Computed values

| formula | space group | case | measured | functional | remark | calculated band gap [eV] |
|---|---|---|---|---|---|---|
| (100) ordered SnS₀.₅Se₀.₅ surface | Pmn2₁, No. 31 | t_film = 8.2 Å | - | vdW-DF | - | 1.02 |
| Al4Ga2Te3Se3 | - | sheet | - | HSEsol | - | 2.37 |
| stishovite (SiO2) | P42/mnm | (110) surface, 12.0 Å film | bulk SiO2 (P42/mnm): optical gap = 8.75 eV (single crystal, 290 K, optical absorption threshold) | HSE06 | - | 5.63 |
| InScNP | R3m | (11-20) surface, 7.5 Å film | - | HSE06 | - | 2.02 |
| InAl2P3 | P3m1 | - | - | GLLB-SC | - | 2.41 |
| (112̄0) CdZn₂Se₃ surface | P3m1, No. 156 | t_film = 6.2 Å | - | PBE | - | 1.70 |
| ordered Cd₀.₅Zn₀.₅O | Pmmm, No. 47 | - | - | PBEsol | - | 0.00 |
| CdTe | - | - | band gap = 1.44 eV (cubic, direct) | HSE06@PBE | - | 1.47 |
| (101̄0) LaNiZn surface | P6̄2m, No. 189 | t_film = 6.2 Å | - | PBE | - | 0.00 |
| (001) LiNiO₂ surface | I4₁/amd, No. 141 | t_film = 8.3 Å | bulk LiNiO2 (R-3m): band gap = 0.4 eV (powder) | PBEsol | - | 0.00 |
| (100) Mg₃H₂Cl₄ surface | I4/mmm, No. 139 | t_film = 7.3 Å | - | PBEsol | - | 4.40 |
| (001) anatase HfO₂ surface | I4₁/amd, No. 141 | t_film = 7.8 Å | bulk HfO2 (monoclinic, P21/c): band gap = 5.7 eV | r2SCAN | - | 4.28 |
| ilmenite LiNbO₃ | - | - | LiNbO3 (R3c): optical gap = 3.9 eV (single crystal, 298 K, approximate, absorption edge near 320 nm, undoped, unreduced) | HSE06 | - | 5.47 |
| ScGe₂SbSe₅ | P3m1, No. 156 | - | - | LDA | - | 0.57 |
| FeOCl | Pmmn, No. 59 | isolated sheet, 3 layers thick | bulk FeOCl (Pmmn): band gap = 1.9 eV | LDA+U | not the ground state | 0.87 |
| SnSi₂S₂O₄ | P1, No. 1 | - | - | PBEsol | - | 2.03 |
| (112̄0) ordered CdS₀.₈Se₀.₂ surface | R3m, No. 160 | t_film = 4.2 Å | - | HSE06@PBE | - | 2.90 |
| 1T-HfSe2 | P-3m1 | - | band gap = 1.22 eV (CdI2-type layered hexagonal, single crystal, 300 K, optical absorption) | HSE06@PBE | - | 1.01 |
| (101̄1) C surface | R3̄, No. 148 | 7.1-Å-thick slab passivated with hydrogen | bulk C (phase not stated): band gap = 5.47 eV (300 K) | r2SCAN | - | 3.60 |
| rhombohedral Sb | R-3m | - | Sb (amorphous): band gap = 0.1 eV | LDA | - | 0.00 |
| InS | R3m, No. 160 | isolated sheet, 1 monolayer | bulk InS (Pnnm): band gap = 1.9 eV (single crystal, 300 K, optical measurements) | PBE+D3(BJ) | - | 1.86 |
| Janus SnSSe | P3m1, No. 156 | isolated sheet, 1 monolayer | SnSSe (alloy, P-3m1): band gap = 1.59 eV (nanostructure, diffuse reflectance) | HSE06@PBE | - | 1.59 |
| RbAlO₂ | Fd3̄m, No. 227 | - | - | LDA | - | 3.24 |
| WSSe | P3̄m1, No. 164 | - | WSSe (P3m1): optical gap = 1.84 eV (film, 1 layer, photoluminescence band centre) | HSEsol | - | 1.19 |